ordered Ga₀.₅Al₁.₅O₃ (space group Pmn2₁, #31) was studied in HSE06, where its calculated minimum direct energy gap equals 5.90 eV. When Ga0.5Al1.5O3 (alloy, R-3c) is measured, the band gap is 7.88 eV (film, XPS energy-loss onset).